First-principles data

DFT-PBE gives Ni2Ge3 (P-3m1) (remark: without LO-TO splitting) a highest optical phonon frequency at Γ of 193 1/cm.

SevenNet-0 (machine-learned potential) predicts that cubic Ba2O6RuTa (No. 225) (remark: without LO-TO splitting) has a highest optical phonon frequency at Γ of 730 1/cm.

SevenNet-0 (machine-learned potential) predicts that tetragonal AsCs2CuF6 (No. 123) (remark: without LO-TO splitting) has a highest optical phonon frequency at Γ of 378 1/cm.

In the lab, unstrained TiO2 (rutile, P42/mnm) shows a highest zone-centre phonon of 826 cm⁻¹ (Raman-active B2g mode). DFT-PBE predicts that rutile TiO2 (P42/mnm) (+0.75% biaxial strain in the (001) plane) (remark: without LO-TO splitting) has a highest optical phonon frequency at Γ of 756 1/cm.

MACE-MPA-0 (machine-learned potential) gives tetragonal GeHfNbO8Si (No. 119) (remark: without LO-TO splitting) a highest optical phonon frequency at Γ of 951 1/cm.

DFT (LDA) gives trigonal Al3AsPSb (No. 156) (same cell size and shape as Ga3PAsSb) (remark: without LO-TO splitting) a highest optical phonon frequency at Γ of 428 1/cm.

RPBE gives tetragonal As2Ni2Sr (No. 139) (remark: without LO-TO splitting) a highest optical phonon frequency at Γ of 220 1/cm.

PET-OMat-S (machine-learned potential) gives a 2D sheet of I2Pb (remark: without LO-TO splitting) a highest optical phonon frequency at Γ of 115 1/cm.

PBE+D3(BJ) predicts that rhombohedral InSbSe2Te (No. 160) (same cell size and shape as BiSbSe2Te) (remark: without LO-TO splitting) has a highest optical phonon frequency at Γ of 182 1/cm.

SevenNet-l3i5 (machine-learned potential) predicts that tetragonal Ba3HfO9Sn2 (No. 123) (remark: without LO-TO splitting) has a highest optical phonon frequency at Γ of 682 1/cm.

DFT-PBE gives tetragonal AgNaO (No. 139) (uniaxial strain ε = -2% along [001]) (remark: without LO-TO splitting) a highest optical phonon frequency at Γ of 479 1/cm.

DFT-PBEsol predicts that tetragonal CuIr2 (No. 140) (remark: without LO-TO splitting) has a highest optical phonon frequency at Γ of 461 1/cm.

As measured, Si0.75Ge0.25 (diamond-type random alloy, Fd-3m) has a highest zone-centre phonon of 502 cm⁻¹ (film, 300 K, Raman scattering). Tersoff (force field) predicts that trigonal GeSi3 (No. 156) (ε_biax = -2.4% in the (0001) plane) (remark: without LO-TO splitting) has a highest optical phonon frequency at Γ of 547 1/cm.

PET-MAD-S 1.6 (machine-learned potential) gives monoclinic Al8As5P3 (No. 8) (Cm configuration, 46% heteroatomic pairs) (remark: without LO-TO splitting) a highest optical phonon frequency at Γ of 450 1/cm.

In experiments on GeTe (R3m), the highest zone-centre phonon is 123 cm⁻¹ (rhombohedral, A1 mode, Raman). PET-OMat-S (machine-learned potential) gives rhombohedral GeTe (remark: without LO-TO splitting) a highest optical phonon frequency at Γ of 147 1/cm.

DFT-PBEsol predicts that rhombohedral SSe3Zn4 (No. 160) (remark: without LO-TO splitting) has a highest optical phonon frequency at Γ of 313 1/cm.

PET-OMat-S (machine-learned potential) gives trigonal C2NbSi (No. 156) (remark: without LO-TO splitting) a highest optical phonon frequency at Γ of 772 1/cm.

DFT-PBE gives SiC7 (P-43m) (remark: without LO-TO splitting) a highest optical phonon frequency at Γ of 1212 1/cm.

PET-MAD-S 1.6 (machine-learned potential) predicts that NiAs-type AsTi (No. 194) (ε_biax = +0.8% in the (0001) plane) (remark: without LO-TO splitting) has a highest optical phonon frequency at Γ of 257 1/cm.

As measured, unstrained KHF2 (I4/mcm) has a highest zone-centre phonon of 1450 cm⁻¹ (infrared absorption between 90 and 293 K). DFT-PBE predicts that α-KHF2 (I4/mcm) (+0.75% uniaxial strain along [100]) (remark: without LO-TO splitting) has a highest optical phonon frequency at Γ of 1511 1/cm.

PET-OMat-S (machine-learned potential) gives rhombohedral Ba2ClP (No. 166) (remark: without LO-TO splitting) a highest optical phonon frequency at Γ of 219 1/cm.

PET-MAD-S 1.6+D3(BJ) (machine-learned potential) predicts that a sheet of InGaSe2 (-0.75% biaxial strain in its plane) (remark: without LO-TO splitting) has a highest optical phonon frequency at Γ of 274 1/cm.

PET-OMat-S (machine-learned potential) gives trigonal Fe2Mn (No. 164) (remark: without LO-TO splitting) a highest optical phonon frequency at Γ of 237 1/cm.

EAM (force field) gives hexagonal AlTi (No. 187) (+1.6% (11-20) biaxial strain, out-of-plane dimension fixed) (remark: without LO-TO splitting) a highest optical phonon frequency at Γ of 256 1/cm.

PET-OMAD-S+D3(BJ) (machine-learned potential) predicts that orthorhombic GaInPSb (No. 25) (ε_biax = -0.8% in the (001) plane) (remark: without LO-TO splitting) has a highest optical phonon frequency at Γ of 315 1/cm.

DFT-PBEsol predicts that GaAl3As3Sb (R3m) (remark: without LO-TO splitting) has a highest optical phonon frequency at Γ of 371 1/cm.

DFT-PBE predicts that tetragonal CNV2 (No. 123) (ε_biax = -0.8% in the (110) plane) (remark: without LO-TO splitting) has a highest optical phonon frequency at Γ of 616 1/cm.

DFT-PBEsol gives tetragonal Al2AsSb (No. 115) (remark: without LO-TO splitting) a highest optical phonon frequency at Γ of 355 1/cm.

EAM (force field) gives L10 AgAu (+1% (100) biaxial strain, out-of-plane dimension fixed) (remark: without LO-TO splitting) a highest optical phonon frequency at Γ of 148 1/cm.

In the lab, CdS (F-43m) shows a highest zone-centre phonon of 246 cm⁻¹ (film, 4.1 nm, 100 K, in situ resonant Raman). DFT-PBEsol predicts that hexagonal CdS (No. 186) (same cell size and shape as CdSe) (remark: without LO-TO splitting) has a highest optical phonon frequency at Γ of 245 1/cm.

Experimentally, unstrained LiAsF6 (R-3) has a highest zone-centre phonon of 712 cm⁻¹ (powder, infrared absorption). DFT-PBEsol gives LiAsF6 (R-3) (-3% uniaxial strain along [11-20]) (remark: without LO-TO splitting) a highest optical phonon frequency at Γ of 669 1/cm.

As measured, unstrained AsFeNa (P4/nmm) has a highest zone-centre phonon of 281 cm⁻¹ (single crystal, polarised Raman scattering). DFT-PBE gives tetragonal AsFeNa (No. 129) (uniaxial strain ε = +2% along [001]) (remark: doubtful; without LO-TO splitting) a highest optical phonon frequency at Γ of 297 1/cm.